Relaxed structures from a DFT study of Rh on Bi's site in Bi2Te3 (R-3m)

They can include metastable forms and reference structures, such as a clean host or a free molecule. Learned potentials proposed many of the starting structures, and made any amorphous part.

A periodic cell (Bi19RhTe30), relaxed in r2SCAN+rVV10 with forces of up to 0.11 eV/Å left:
50
Lattice="-10.9873 3.8061 0 -2.1975 6.3435 -10.4599 -2.1975 -8.8809 -10.4599" pbc="T T T"
Te -4.406 -2.532 -20.907
Bi -8.763 -0.001 -18.89
Bi -13.187 0.021 -18.81
Te -6.6 -1.29 -17.117
Te -10.98 -1.25 -17.086
Te -13.179 2.541 -17.108
Te -8.764 -2.482 -14.253
Te -4.357 -2.487 -14.269
Te -6.58 1.331 -14.26
Te -13.182 -2.515 -14.235
Te -10.937 1.303 -14.18
Te -13.179 5.126 -14.225
Te -8.819 5.068 -14.217
Bi -10.981 -3.801 -12.494
Bi -6.575 -3.785 -12.524
Bi -13.176 -0.001 -12.503
Bi -8.789 0.028 -12.529
Bi -4.401 0.017 -12.491
Bi -6.603 3.809 -12.466
Bi -10.979 3.885 -12.468
Bi -13.186 7.641 -12.466
Te -8.785 -5.087 -10.474
Te -10.977 -1.264 -10.482
Te -4.407 2.529 -10.436
Te -8.791 2.571 -10.431
Te -6.59 6.334 -10.438
Te -10.98 6.354 -10.423
Te -4.405 -4.838 -10.313
Te -6.349 -1.421 -10.301
Te -2.443 -1.379 -10.271
Rh -4.409 -2.557 -8.709
Bi -2.212 -6.324 -8.434
Bi -8.75 -2.526 -8.43
Bi -6.614 1.206 -8.397
Bi -2.213 1.226 -8.405
Bi -11.042 1.278 -8.428
Bi -4.392 5.043 -8.354
Bi -8.774 5.067 -8.34
Te -6.247 -3.626 -7.055
Te -2.569 -3.617 -7.037
Te -4.416 -0.437 -7.003
Te -8.854 -0.06 -6.646
Te -6.587 3.726 -6.611
Te -11.017 3.76 -6.641
Te -2.222 3.752 -6.623
Te -2.192 -1.23 -3.783
Te -4.37 2.527 -3.81
Te -8.767 2.564 -3.779
Bi -2.204 1.258 -2.052
Bi -6.584 1.294 -2.014

A periodic cell (Bi19RhTe30, charge +2), relaxed in r2SCAN+rVV10 with forces of up to 0.18 eV/Å left:
50
Lattice="-10.9873 3.8061 0 -2.1975 6.3435 -10.4599 -2.1975 -8.8809 -10.4599" pbc="T T T"
Te -4.406 -2.518 -20.84
Bi -8.765 0.019 -18.906
Bi -13.151 -0.021 -18.779
Te -6.605 -1.27 -17.115
Te -13.205 2.535 -17.132
Te -10.948 -1.22 -17.037
Te -13.181 -2.531 -14.264
Te -8.776 -2.496 -14.275
Te -4.388 -2.478 -14.317
Te -13.189 5.134 -14.251
Te -10.974 1.316 -14.23
Te -6.624 1.354 -14.242
Te -8.798 5.019 -14.168
Bi -6.585 -3.8 -12.554
Bi -13.203 -0.005 -12.57
Bi -8.842 -0.004 -12.566
Bi -10.971 -3.779 -12.488
Bi -4.471 -0.01 -12.535
Bi -11.073 3.879 -12.542
Bi -6.566 3.798 -12.396
Bi -13.14 7.583 -12.449
Te -8.793 -5.093 -10.482
Te -11.053 -1.231 -10.495
Te -6.434 -1.387 -10.393
Te -4.367 2.503 -10.379
Te -10.94 6.318 -10.382
Te -6.562 6.336 -10.415
Te -4.412 -4.803 -10.305
Te -2.464 -1.345 -10.339
Te -8.715 2.516 -10.315
Rh -4.512 -2.51 -8.86
Bi -2.238 -6.51 -8.526
Bi -8.844 -2.518 -8.481
Bi -6.728 1.242 -8.454
Bi -2.102 1.212 -8.378
Bi -11.079 1.348 -8.409
Bi -4.396 4.991 -8.312
Bi -8.714 5.138 -8.285
Te -6.318 -3.57 -7.146
Te -2.766 -3.239 -6.948
Te -4.153 -0.724 -6.922
Te -8.882 -0.05 -6.662
Te -6.595 3.697 -6.602
Te -2.193 3.728 -6.6
Te -10.932 3.778 -6.606
Te -4.365 2.49 -3.836
Te -2.133 -1.234 -3.686
Te -8.755 2.547 -3.736
Bi -2.207 1.295 -2.056
Bi -6.549 1.273 -1.999

A periodic cell (Bi19RhTe30, charge -2), relaxed in r2SCAN+rVV10:
50
Lattice="-10.9873 3.8061 0 -2.1975 6.3435 -10.4599 -2.1975 -8.8809 -10.4599" pbc="T T T"
Bi -13.187 -0.025 -18.85
Bi -8.748 0.048 -18.869
Te -10.979 -1.294 -17.124
Te -6.587 -1.292 -17.118
Te -13.204 2.496 -17.113
Te -10.758 1.421 -14.426
Te -8.733 -2.485 -14.264
Te -6.526 1.331 -14.263
Te -4.354 -2.485 -14.236
Te -13.119 -2.415 -14.222
Te -13.198 5.112 -14.2
Te -8.864 5.053 -14.195
Bi -8.795 0.089 -12.637
Bi -10.967 -3.768 -12.506
Bi -6.575 -3.815 -12.484
Bi -4.412 0.004 -12.458
Bi -13.097 0.118 -12.493
Bi -6.665 3.846 -12.48
Bi -13.204 7.623 -12.464
Bi -11.187 3.674 -12.336
Te -10.942 -1.251 -10.48
Te -8.799 2.548 -10.454
Te -6.564 6.354 -10.467
Te -13.178 -5.061 -10.448
Te -8.787 -5.094 -10.447
Te -4.43 2.537 -10.422
Te -11.011 6.3 -10.425
Te -4.364 -4.791 -10.315
Te -6.362 -1.45 -10.23
Te -2.512 -1.408 -10.212
Rh -4.483 -2.59 -8.596
Bi -2.203 -6.307 -8.437
Bi -8.765 -2.584 -8.402
Bi -6.646 1.162 -8.376
Bi -2.266 1.206 -8.387
Bi -11.09 1.279 -8.411
Bi -4.401 5.039 -8.36
Bi -8.777 5.06 -8.373
Te -2.597 -3.633 -6.992
Te -6.37 -3.734 -6.9
Te -4.479 -0.474 -6.942
Te -8.886 -0.078 -6.638
Te -6.602 3.726 -6.613
Te -2.233 3.734 -6.628
Te -11.026 3.774 -6.644
Te -2.184 -1.185 -3.768
Te -4.358 2.543 -3.794
Te -8.787 2.567 -3.773
Bi -2.179 1.303 -2.055
Bi -6.635 1.191 -2.037

A periodic cell (Bi19RhTe30, charge -1, atomic moments summing to 0.7 μB), relaxed in r2SCAN+rVV10 with forces of up to 0.17 eV/Å left:
50
Lattice="-10.9873 3.8061 0 -2.1975 6.3435 -10.4599 -2.1975 -8.8809 -10.4599" pbc="T T T"
Te -4.406 -2.53 -20.906
Bi -8.769 0.019 -18.872
Bi -13.197 0.006 -18.818
Te -10.988 -1.271 -17.097
Te -6.598 -1.29 -17.119
Te -13.196 2.525 -17.106
Te -4.365 -2.487 -14.254
Te -6.57 1.325 -14.26
Te -13.162 -2.487 -14.233
Te -8.76 -2.486 -14.249
Te -10.895 1.34 -14.249
Te -13.19 5.119 -14.208
Te -8.851 5.051 -14.208
Bi -8.795 0.046 -12.563
Bi -10.98 -3.796 -12.492
Bi -6.581 -3.806 -12.502
Bi -13.156 0.02 -12.502
Bi -4.413 0.009 -12.471
Bi -6.641 3.823 -12.474
Bi -13.208 7.632 -12.462
Bi -11.084 3.805 -12.373
Te -8.79 -5.093 -10.463
Te -10.966 -1.26 -10.48
Te -4.423 2.529 -10.429
Te -8.794 2.553 -10.433
Te -10.995 6.346 -10.422
Te -6.586 6.337 -10.45
Te -4.391 -4.821 -10.316
Te -6.35 -1.437 -10.263
Te -2.43 -1.37 -10.272
Rh -4.443 -2.572 -8.651
Bi -2.213 -6.315 -8.433
Bi -8.753 -2.561 -8.411
Bi -6.625 1.18 -8.378
Bi -2.245 1.211 -8.391
Bi -11.06 1.273 -8.415
Bi -4.404 5.04 -8.357
Bi -8.78 5.06 -8.354
Te -6.326 -3.696 -6.97
Te -2.58 -3.622 -7.019
Te -4.44 -0.449 -6.963
Te -8.864 -0.072 -6.638
Te -6.601 3.733 -6.61
Te -2.235 3.743 -6.621
Te -11.025 3.763 -6.639
Te -2.2 -1.216 -3.771
Te -4.369 2.532 -3.806
Te -8.783 2.56 -3.773
Bi -6.611 1.239 -2.028
Bi -2.2 1.28 -2.049

A periodic cell (Bi19RhTe30, charge +1, atomic moments summing to 0.6 μB), relaxed in r2SCAN+rVV10:
50
Lattice="-10.9873 3.8061 0 -2.1975 6.3435 -10.4599 -2.1975 -8.8809 -10.4599" pbc="T T T"
Bi -8.755 -0.018 -18.884
Bi -13.174 0.013 -18.81
Te -10.971 -1.254 -17.082
Te -6.585 -1.286 -17.117
Te -13.171 2.541 -17.108
Te -8.777 -2.5 -14.262
Te -4.37 -2.488 -14.285
Te -6.591 1.331 -14.268
Te -13.19 -2.524 -14.244
Te -10.95 1.3 -14.203
Te -13.193 5.117 -14.24
Te -8.83 5.072 -14.216
Bi -8.805 0.014 -12.555
Bi -10.996 -3.809 -12.49
Bi -6.581 -3.794 -12.539
Bi -13.19 -0.008 -12.535
Bi -4.415 0.015 -12.501
Bi -6.62 3.8 -12.465
Bi -10.996 3.882 -12.481
Bi -13.209 7.629 -12.467
Te -8.783 -5.082 -10.468
Te -10.979 -1.257 -10.486
Te -4.419 2.525 -10.433
Te -8.795 2.569 -10.432
Te -10.996 6.347 -10.424
Te -6.597 6.338 -10.434
Te -2.214 6.342 -10.448
Te -4.401 -4.821 -10.291
Te -6.344 -1.411 -10.29
Te -2.452 -1.377 -10.267
Rh -4.408 -2.545 -8.7
Bi -2.198 -6.337 -8.444
Bi -8.752 -2.508 -8.427
Bi -6.623 1.218 -8.394
Bi -2.215 1.225 -8.393
Bi -11.036 1.283 -8.43
Bi -4.385 5.043 -8.348
Bi -8.772 5.058 -8.33
Te -6.243 -3.616 -7.055
Te -2.566 -3.622 -7.044
Te -4.43 -0.431 -6.988
Te -8.857 -0.051 -6.638
Te -6.584 3.73 -6.605
Te -11.019 3.759 -6.635
Te -2.211 3.757 -6.618
Te -2.219 -1.229 -3.789
Te -4.388 2.529 -3.816
Te -8.787 2.557 -3.771
Bi -2.224 1.257 -2.057
Bi -6.6 1.303 -1.999

A periodic cell (Bi37RhTe57), relaxed in r2SCAN+rVV10:
95
Lattice="-4.3949 10.1496 -10.4599 -15.3822 3.8061 0 -4.3949 12.687 10.4599" pbc="T T T"
Bi -17.593 12.688 -8.439
Bi -13.196 12.702 -8.433
Bi -8.798 12.697 -8.437
Te -8.78 15.244 -6.754
Te -13.164 15.253 -6.754
Te -4.396 7.602 -6.747
Te -15.383 11.422 -6.742
Te -10.983 11.423 -6.74
Te -6.592 11.423 -6.743
Te -17.576 15.231 -6.743
Te -13.18 17.784 -3.769
Te -10.984 6.364 -3.734
Te -6.583 6.367 -3.716
Te -17.589 10.162 -3.731
Te -13.181 10.177 -3.737
Te -8.78 10.172 -3.725
Te -4.394 10.176 -3.743
Te -15.377 13.986 -3.721
Te -10.962 13.972 -3.716
Te -6.596 13.98 -3.737
Te -17.58 17.783 -3.715
Te -8.794 17.793 -3.733
Bi -17.564 12.698 -2.051
Bi -8.793 12.719 -2.062
Bi -13.174 5.086 -2.04
Bi -8.781 5.095 -2.03
Bi -4.383 5.125 -2.005
Bi -15.361 8.892 -2.047
Bi -10.978 8.899 -2.032
Bi -6.572 8.912 -2.028
Bi -13.177 12.698 -2.011
Bi -19.783 16.517 -2.036
Bi -15.375 16.521 -2.031
Bi -10.965 16.53 -2.008
Bi -6.591 16.522 -2.027
Bi -17.578 20.332 -2.03
Bi -13.176 20.336 -2.026
Bi -8.786 20.329 -2.033
Te -15.386 3.832 0.001
Te -10.986 3.817 -0.004
Te -6.589 3.827 -0.007
Te -2.195 3.828 -0.009
Te -13.184 7.619 -0.017
Te -8.787 7.626 -0.018
Te -15.374 11.419 -0.034
Te -10.975 11.432 -0.016
Te -13.181 15.236 -0.012
Te -8.798 15.22 -0.009
Te -19.783 19.049 -0.019
Te -10.986 19.038 0.002
Te -15.391 19.051 -0.012
Te -21.984 22.845 -0.005
Te -13.195 22.843 0.001
Te -17.586 22.852 0.003
Te -4.397 7.876 0.133
Te -17.793 15.116 0.126
Te -6.359 11.29 0.152
Rh -4.394 10.157 1.693
Bi -15.393 6.368 2.032
Bi -10.99 6.353 2.018
Bi -6.572 6.374 1.99
Bi -13.189 10.15 2.02
Bi -17.617 10.191 1.986
Bi -8.766 10.164 1.991
Bi -11.02 13.947 2.035
Bi -6.597 13.91 1.999
Bi -15.427 13.959 1.994
Bi -17.609 17.738 1.996
Bi -8.794 17.737 2.028
Bi -13.211 17.757 2.022
Bi -19.798 21.557 2.032
Bi -15.415 21.559 2.037
Bi -11.001 21.567 2.021
Te -17.932 12.903 3.348
Te -19.778 16.083 3.347
Te -6.238 9.092 3.381
Te -15.399 8.93 3.71
Te -10.962 8.887 3.703
Te -13.219 12.673 3.723
Te -8.789 12.684 3.714
Te -15.404 16.48 3.705
Te -11.002 16.491 3.723
Te -6.577 16.458 3.731
Te -17.607 20.279 3.731
Te -13.191 20.293 3.72
Te -15.403 11.453 6.732
Te -10.982 11.454 6.729
Te -6.602 11.461 6.732
Te -17.589 15.236 6.723
Te -13.189 15.242 6.734
Te -19.786 19.019 6.715
Te -8.798 15.309 6.778
Bi -15.383 13.981 8.432
Bi -10.992 13.981 8.449
Bi -6.581 13.987 8.449

A periodic cell (Bi37RhTe57, charge -2), relaxed in r2SCAN+rVV10:
95
Lattice="-4.3949 10.1496 -10.4599 -15.3822 3.8061 0 -4.3949 12.687 10.4599" pbc="T T T"
Bi -13.189 12.679 -8.454
Bi -8.805 12.678 -8.47
Bi -17.595 12.68 -8.448
Te -4.391 7.598 -6.763
Te -15.378 11.415 -6.752
Te -10.979 11.4 -6.767
Te -6.594 11.416 -6.759
Te -17.584 15.22 -6.74
Te -13.182 15.203 -6.713
Te -8.786 15.237 -6.748
Te -8.759 17.808 -3.756
Te -10.949 6.374 -3.733
Te -6.549 6.371 -3.705
Te -17.57 10.161 -3.709
Te -13.158 10.161 -3.744
Te -8.782 10.189 -3.717
Te -4.378 10.167 -3.72
Te -10.905 13.95 -3.693
Te -15.411 13.964 -3.699
Te -6.596 13.979 -3.713
Te -17.582 17.746 -3.714
Te -13.197 17.732 -3.731
Bi -13.149 5.077 -2.06
Bi -13.192 20.219 -2.071
Bi -17.572 20.314 -2.074
Bi -8.8 20.317 -2.075
Bi -8.759 5.092 -2.021
Bi -4.366 5.118 -1.992
Bi -15.336 8.891 -2.041
Bi -10.946 8.902 -2.024
Bi -6.564 8.92 -2.012
Bi -17.574 12.666 -1.989
Bi -13.153 12.698 -2.04
Bi -8.714 12.676 -1.953
Bi -19.792 16.515 -2.016
Bi -11.033 16.514 -2.041
Bi -6.608 16.536 -2.035
Bi -15.594 16.364 -1.838
Te -15.359 3.839 -0.008
Te -10.964 3.819 -0.008
Te -6.584 3.814 -0.013
Te -2.18 3.824 -0.009
Te -13.169 7.608 -0.008
Te -8.787 7.623 -0.003
Te -15.357 11.401 -0.034
Te -10.982 11.429 -0.017
Te -13.186 15.225 -0.022
Te -8.777 15.215 0.007
Te -15.383 19.036 -0.026
Te -10.942 19.041 -0.018
Te -19.774 19.054 -0.024
Te -17.57 22.835 -0.022
Te -13.176 22.841 -0.001
Te -21.965 22.855 -0.007
Te -4.434 7.88 0.158
Te -6.404 11.285 0.153
Te -17.837 15.07 0.17
Rh -4.489 10.103 1.796
Bi -10.994 6.338 2.046
Bi -15.401 6.371 2.023
Bi -13.2 10.138 2.025
Bi -17.648 10.224 2.014
Bi -15.448 13.943 2.004
Bi -11.017 13.936 2.018
Bi -6.591 13.88 1.996
Bi -17.637 17.696 1.991
Bi -8.787 17.718 2.007
Bi -13.205 17.754 1.985
Bi -19.813 21.545 2.021
Bi -15.418 21.531 1.995
Bi -10.996 21.563 1.99
Bi -6.623 6.388 2.082
Bi -8.79 10.127 2.05
Te -17.979 12.9 3.374
Te -19.805 16.028 3.38
Te -6.424 9.001 3.52
Te -15.4 8.929 3.71
Te -10.988 8.864 3.739
Te -13.219 12.672 3.71
Te -8.782 12.683 3.721
Te -6.571 16.446 3.727
Te -15.386 16.476 3.679
Te -11.001 16.486 3.697
Te -17.602 20.25 3.7
Te -13.177 20.286 3.688
Te -10.961 11.444 6.72
Te -15.398 11.458 6.719
Te -6.578 11.463 6.711
Te -17.549 15.249 6.703
Te -13.151 15.246 6.741
Te -19.754 19.013 6.711
Te -8.772 15.317 6.777
Bi -15.373 13.982 8.415
Bi -6.561 13.971 8.44
Bi -10.966 13.972 8.465

A periodic cell (Bi37RhTe57, charge -1, atomic moments summing to 0.8 μB), relaxed in r2SCAN+rVV10:
95
Lattice="-4.3949 10.1496 -10.4599 -15.3822 3.8061 0 -4.3949 12.687 10.4599" pbc="T T T"
Bi -17.611 12.689 -8.431
Bi -13.209 12.695 -8.431
Bi -8.814 12.685 -8.441
Te -4.407 7.602 -6.737
Te -15.394 11.425 -6.736
Te -10.995 11.413 -6.743
Te -6.607 11.418 -6.733
Te -17.6 15.229 -6.732
Te -13.193 15.225 -6.723
Te -8.794 15.241 -6.74
Te -10.978 6.367 -3.723
Te -6.578 6.367 -3.701
Te -17.591 10.16 -3.722
Te -13.179 10.171 -3.728
Te -8.78 10.177 -3.706
Te -4.4 10.177 -3.717
Te -15.384 13.972 -3.711
Te -10.935 13.953 -3.686
Te -6.597 13.978 -3.713
Te -17.592 17.772 -3.705
Te -13.195 17.757 -3.743
Te -8.781 17.8 -3.732
Bi -13.187 20.274 -2.052
Bi -13.17 5.082 -2.042
Bi -8.772 5.095 -2.016
Bi -4.377 5.136 -1.984
Bi -15.361 8.883 -2.046
Bi -10.967 8.901 -2.017
Bi -6.569 8.913 -1.998
Bi -17.572 12.687 -2.025
Bi -13.174 12.688 -1.996
Bi -8.761 12.703 -2.011
Bi -19.79 16.516 -2.007
Bi -10.999 16.53 -2.016
Bi -6.601 16.527 -2.017
Bi -17.576 20.322 -2.034
Bi -8.795 20.327 -2.044
Bi -15.487 16.438 -1.938
Te -15.389 3.835 0.008
Te -10.992 3.813 0.004
Te -6.598 3.812 -0.004
Te -2.203 3.824 -0.001
Te -13.189 7.611 -0.007
Te -8.801 7.62 0
Te -15.379 11.407 -0.032
Te -10.988 11.427 -0.004
Te -13.177 15.231 -0.007
Te -8.795 15.218 0.011
Te -19.786 19.05 -0.004
Te -15.384 19.047 -0.011
Te -10.975 19.039 0.005
Te -21.986 22.849 0.006
Te -17.588 22.842 0.004
Te -13.194 22.836 0.01
Te -17.731 15.142 0.083
Te -4.413 7.882 0.152
Te -6.366 11.275 0.18
Rh -4.421 10.144 1.749
Bi -11.004 6.345 2.044
Bi -15.415 6.372 2.042
Bi -13.206 10.139 2.035
Bi -8.773 10.134 2.048
Bi -17.649 10.207 2.01
Bi -15.448 13.946 2.005
Bi -11.023 13.936 2.044
Bi -6.592 13.883 2.012
Bi -17.631 17.719 2.006
Bi -13.221 17.749 2.018
Bi -8.799 17.729 2.037
Bi -15.431 21.545 2.034
Bi -19.817 21.554 2.043
Bi -11.015 21.564 2.025
Bi -6.608 6.389 2.051
Te -17.947 12.904 3.371
Te -19.778 16.066 3.377
Te -6.355 9.02 3.47
Te -15.413 8.929 3.723
Te -10.994 8.869 3.735
Te -13.226 12.667 3.728
Te -8.787 12.677 3.735
Te -15.402 16.471 3.705
Te -11.007 16.487 3.724
Te -6.581 16.452 3.74
Te -17.617 20.263 3.732
Te -13.199 20.284 3.719
Te -15.406 11.448 6.74
Te -10.984 11.44 6.732
Te -6.597 11.459 6.722
Te -17.58 15.238 6.724
Te -13.179 15.239 6.748
Te -19.781 19.009 6.713
Te -8.799 15.317 6.788
Bi -15.38 13.979 8.435
Bi -6.584 13.977 8.449
Bi -10.981 13.977 8.466

A periodic cell (Bi37RhTe57), relaxed in r2SCAN+rVV10:
95
Lattice="-4.3949 10.1496 -10.4599 -15.3822 3.8061 0 -4.3949 12.687 10.4599" pbc="T T T"
Bi -17.584 12.698 -8.418
Bi -13.187 12.719 -8.412
Bi -8.793 12.707 -8.418
Te -4.399 7.614 -6.708
Te -15.385 11.432 -6.704
Te -10.989 11.429 -6.708
Te -6.595 11.437 -6.703
Te -17.581 15.245 -6.705
Te -13.166 15.279 -6.696
Te -8.785 15.259 -6.718
Te -10.984 6.351 -3.771
Te -6.582 6.359 -3.753
Te -17.582 10.161 -3.765
Te -13.182 10.16 -3.777
Te -8.783 10.164 -3.763
Te -4.391 10.165 -3.775
Te -15.368 13.976 -3.766
Te -10.953 13.958 -3.753
Te -6.592 13.97 -3.765
Te -17.571 17.775 -3.767
Te -8.805 17.788 -3.773
Te -13.183 17.774 -3.747
Bi -13.18 5.079 -2.054
Bi -15.371 8.879 -2.065
Bi -17.571 12.706 -2.057
Bi -8.794 12.707 -2.073
Bi -15.367 16.519 -2.072
Bi -17.59 20.327 -2.057
Bi -8.792 20.32 -2.052
Bi -8.79 5.09 -2.045
Bi -4.389 5.097 -2.045
Bi -10.987 8.892 -2.049
Bi -6.582 8.904 -2.043
Bi -13.181 12.686 -2.029
Bi -19.775 16.508 -2.05
Bi -10.966 16.514 -2.015
Bi -6.607 16.52 -2.047
Bi -13.184 20.337 -2.034
Te -15.387 3.828 0.003
Te -10.985 3.819 0.001
Te -6.588 3.831 -0.008
Te -2.198 3.824 -0.013
Te -13.185 7.622 -0.011
Te -8.791 7.628 -0.018
Te -15.371 11.416 -0.034
Te -10.973 11.432 -0.014
Te -13.192 15.238 -0.018
Te -8.799 15.219 -0.006
Te -15.394 19.04 -0.023
Te -10.986 19.037 0.002
Te -19.785 19.053 -0.025
Te -21.982 22.847 -0.002
Te -13.197 22.846 0.008
Te -17.587 22.856 0.001
Te -4.389 7.886 0.14
Te -17.804 15.108 0.14
Te -6.356 11.299 0.15
Rh -4.399 10.162 1.715
Bi -15.389 6.377 2.048
Bi -10.981 6.364 2.044
Bi -6.563 6.393 2.006
Bi -17.608 10.193 2.008
Bi -13.177 10.158 2.047
Bi -8.749 10.17 2.011
Bi -6.587 13.922 2.008
Bi -15.426 13.972 2.003
Bi -17.6 17.735 1.999
Bi -8.785 17.748 2.044
Bi -13.199 17.765 2.038
Bi -19.79 21.563 2.049
Bi -15.41 21.56 2.048
Bi -10.994 21.577 2.043
Bi -11.015 13.952 2.051
Te -6.239 9.101 3.388
Te -17.932 12.905 3.377
Te -19.778 16.096 3.375
Te -8.787 12.697 3.746
Te -15.406 16.493 3.737
Te -15.394 8.934 3.759
Te -10.956 8.896 3.761
Te -13.231 12.691 3.761
Te -11 16.5 3.757
Te -6.578 16.469 3.762
Te -17.611 20.275 3.762
Te -13.196 20.304 3.757
Te -15.416 11.449 6.679
Te -10.981 11.446 6.693
Te -6.595 11.433 6.691
Te -17.589 15.23 6.682
Te -13.188 15.234 6.698
Te -8.792 15.277 6.729
Te -19.781 19 6.68
Bi -15.394 13.977 8.411
Bi -11.004 13.976 8.436
Bi -6.585 13.965 8.433

A periodic cell (Bi19RhTe30, charge +2), relaxed in HSE06 with forces of up to 0.21 eV/Å left:
50
Lattice="-10.9873 3.8061 0 -2.1975 6.3435 -10.4599 -2.1975 -8.8809 -10.4599" pbc="T T T"
Te -4.398 -2.51 -20.832
Bi -8.759 0.006 -18.918
Bi -13.143 -0.04 -18.78
Te -13.213 2.507 -17.17
Te -6.604 -1.292 -17.145
Te -10.947 -1.227 -17.063
Te -8.773 -2.484 -14.269
Te -4.386 -2.468 -14.284
Te -13.19 -2.523 -14.236
Te -10.983 1.289 -14.18
Te -6.617 1.341 -14.177
Te -13.178 5.127 -14.209
Te -8.81 5.026 -14.115
Bi -8.845 -0.023 -12.565
Bi -10.96 -3.76 -12.493
Bi -6.586 -3.783 -12.535
Bi -13.216 -0.012 -12.543
Bi -4.473 -0.019 -12.498
Bi -11.075 3.872 -12.549
Bi -13.133 7.566 -12.457
Bi -6.557 3.806 -12.397
Te -8.794 -5.091 -10.482
Te -11.048 -1.23 -10.493
Te -6.407 -1.403 -10.368
Te -4.373 2.511 -10.383
Te -10.944 6.309 -10.389
Te -6.573 6.326 -10.424
Te -4.426 -4.822 -10.329
Te -2.45 -1.358 -10.316
Te -8.722 2.518 -10.319
Rh -4.486 -2.554 -8.877
Bi -2.249 -6.57 -8.574
Bi -8.837 -2.527 -8.478
Bi -6.794 1.271 -8.512
Bi -2.083 1.22 -8.415
Bi -11.076 1.377 -8.423
Bi -4.41 4.974 -8.313
Bi -8.713 5.147 -8.296
Te -6.308 -3.605 -7.209
Te -4.115 -0.735 -6.964
Te -2.767 -3.091 -6.914
Te -8.889 -0.048 -6.698
Te -6.618 3.7 -6.633
Te -2.195 3.728 -6.622
Te -10.933 3.795 -6.639
Te -4.367 2.519 -3.787
Te -8.76 2.561 -3.709
Te -2.117 -1.221 -3.641
Bi -2.214 1.312 -2.053
Bi -6.549 1.291 -1.992

A periodic cell (Bi19RhTe30), relaxed in HSE06 with forces of up to 0.14 eV/Å left:
50
Lattice="-10.9873 3.8061 0 -2.1975 6.3435 -10.4599 -2.1975 -8.8809 -10.4599" pbc="T T T"
Te -4.404 -2.529 -20.909
Bi -8.754 0 -18.896
Bi -13.186 0.014 -18.817
Te -13.192 2.532 -17.156
Te -10.972 -1.254 -17.131
Te -6.595 -1.286 -17.147
Te -13.184 -2.504 -14.202
Te -8.756 -2.488 -14.212
Te -4.354 -2.489 -14.242
Te -6.575 1.326 -14.207
Te -13.163 5.121 -14.165
Te -8.837 5.075 -14.161
Te -10.962 1.287 -14.129
Bi -10.985 -3.796 -12.487
Bi -6.562 -3.773 -12.507
Bi -13.191 -0.004 -12.484
Bi -8.803 0.031 -12.533
Bi -4.398 0.006 -12.479
Bi -6.609 3.815 -12.46
Bi -10.972 3.878 -12.46
Bi -13.181 7.647 -12.459
Te -8.783 -5.086 -10.473
Te -10.975 -1.263 -10.479
Te -4.411 2.528 -10.44
Te -8.796 2.563 -10.433
Te -10.991 6.344 -10.43
Te -6.592 6.339 -10.44
Te -4.403 -4.834 -10.301
Te -6.346 -1.428 -10.289
Te -2.427 -1.369 -10.275
Rh -4.384 -2.547 -8.744
Bi -2.217 -6.321 -8.444
Bi -8.743 -2.53 -8.427
Bi -6.615 1.196 -8.408
Bi -2.218 1.213 -8.408
Bi -11.056 1.276 -8.434
Bi -4.39 5.047 -8.36
Bi -8.779 5.06 -8.353
Te -6.223 -3.629 -7.135
Te -2.577 -3.629 -7.08
Te -4.424 -0.438 -7.05
Te -8.859 -0.06 -6.686
Te -6.592 3.723 -6.655
Te -11.022 3.755 -6.675
Te -2.223 3.752 -6.657
Te -4.37 2.555 -3.764
Te -2.181 -1.216 -3.735
Te -8.764 2.569 -3.746
Bi -6.585 1.304 -2.004
Bi -2.206 1.267 -2.047

A periodic cell (Bi19RhTe30, charge -1, net moment 1 μB), relaxed in HSE06:
50
Lattice="-10.9873 3.8061 0 -2.1975 6.3435 -10.4599 -2.1975 -8.8809 -10.4599" pbc="T T T"
Te -4.406 -2.532 -20.911
Bi -8.779 0.031 -18.855
Bi -13.203 0.008 -18.82
Te -11 -1.286 -17.131
Te -6.603 -1.282 -17.139
Te -13.203 2.52 -17.138
Te -13.175 -2.502 -14.199
Te -8.763 -2.496 -14.216
Te -4.367 -2.493 -14.218
Te -10.934 1.3 -14.182
Te -6.583 1.315 -14.216
Te -13.187 5.114 -14.169
Te -8.839 5.074 -14.178
Bi -10.985 -3.804 -12.48
Bi -6.578 -3.791 -12.485
Bi -13.172 -0.01 -12.476
Bi -8.808 0.032 -12.547
Bi -4.417 0.012 -12.47
Bi -6.654 3.834 -12.461
Bi -13.201 7.639 -12.46
Bi -11.076 3.808 -12.362
Te -8.794 -5.083 -10.456
Te -10.978 -1.271 -10.474
Te -8.79 2.555 -10.45
Te -6.6 6.331 -10.46
Te -2.322 -1.312 -10.354
Te -4.419 2.535 -10.434
Te -10.987 6.352 -10.446
Te -4.401 -4.817 -10.297
Te -6.332 -1.437 -10.249
Rh -4.419 -2.568 -8.678
Bi -2.224 -6.305 -8.436
Bi -8.734 -2.569 -8.392
Bi -6.611 1.163 -8.395
Bi -2.25 1.199 -8.415
Bi -11.064 1.261 -8.426
Bi -8.783 5.051 -8.373
Bi -4.408 5.05 -8.368
Te -2.565 -3.626 -7.055
Te -6.365 -3.729 -6.958
Te -4.424 -0.435 -7.018
Te -8.848 -0.07 -6.663
Te -6.602 3.737 -6.651
Te -2.243 3.749 -6.663
Te -11.027 3.758 -6.679
Te -8.781 2.566 -3.753
Te -4.367 2.561 -3.762
Te -2.197 -1.204 -3.736
Bi -6.608 1.251 -2.024
Bi -2.211 1.276 -2.038
